[DFT (PBEsol)] ordered Hf0.75Zr0.25O2 (space group No. 111), -3% [001] uniaxial strain, lateral dimensions fixed (remark: without LO-TO splitting): top zone-centre optical mode = 715 1/cm
[DFT (PBE)] TaIrSi2 (space group No. 31), (001) plane strained biaxially by -3%: maximum first-shell Si–neighbour separation r_max = 2.796 Å, (001) out-of-plane strain = 3.265 %
[PET-MAD-S 1.6 (machine-learned potential)] BaCaTi2O6 (space group Amm2), -1.5% biaxial strain in the (001) plane, other dimensions held: strain energy per atom = 6.942 meV/atom, mean biaxial stress (tension positive) = -6.309 GPa
[HSE06@PBE] ordered GaTe0.5Se0.5, sheet: computed E_gap = 1.9 eV
[DFT (PBEsol)] TaAg (space group Cmmm): DOS near EF (about ±0.2 eV) = 0.667 states/eV per atom, mean magnitude of the group velocity on the Fermi surface = 5.597 10⁵ m/s, polycrystalline shear modulus in the Voigt-Reuss-Hill approximation = 40.98 GPa, Young's modulus (Voigt–Reuss–Hill average) = 113.7 GPa
[DFT (PBE)] LaPt5 (space group No. 191): mean atomic volume = 19 Å³/atom; vs experiment: volume = 18.42 Å³/atom (diffraction)
[rev-vdW-DF2] GaAlNSb (space group R3m): lattice parameter along the a axis = 3.161 Å, cell parameter along the c axis = 25.74 Å, ρ_calc = 5.201 g/cm^3, average nearest-neighbor distance = 2.121 Å
[DFT (PBEsol)] InLiO (space group No. 123), (001) plane strained biaxially by +1%: (001) out-of-plane strain = -0.201 %
[DFT (r2SCAN)] MoSi2C3 (space group No. 156): mean atomic volume = 11 Å³/atom
[DFT (PBEsol)] cubic PTO: enthalpy of formation = -2.4 eV atom⁻¹; vs experiment: PbTiO3 (macedonite, P4mm): formation enthalpy = -1198.7 kJ/mol (298.15 K)
[DFT (PBEsol)] Au4GeSiSb4 (space group Amm2): mean atomic volume = 23 Å³/atom
[DFT (PBE)] ordered LiTa0.5Nb0.5O3 (space group No. 148): electron effective mass m* = 0.63 mₑ
[HSE06@PBE] ilmenite-type zinc metasilicate (space group No. 148): computed Eg (direct) = 6.044 eV
[SevenNet-0 (machine-learned potential)] PtNiGeSi (space group Pmc21): enthalpy of formation = -0.5 eV atom⁻¹
[DFT (PBEsol)] TaMoIr3Co3 (space group Amm2), +1.5% biaxial strain in the (010) plane: DOS near EF (about ±0.2 eV) = 0.752 states/eV per atom, strain energy per atom = 11.12 meV/atom, mean biaxial stress (tension positive) = 9.042 GPa
[DFT (PBEsol)] Au2CuSn3 (space group No. 167), P = 4.5 GPa (remark: doubtful: the average over energy may be far from the value at the Fermi level itself, and can even change the other way): DOS near EF (about ±0.4 eV) = 0.332 states/eV per atom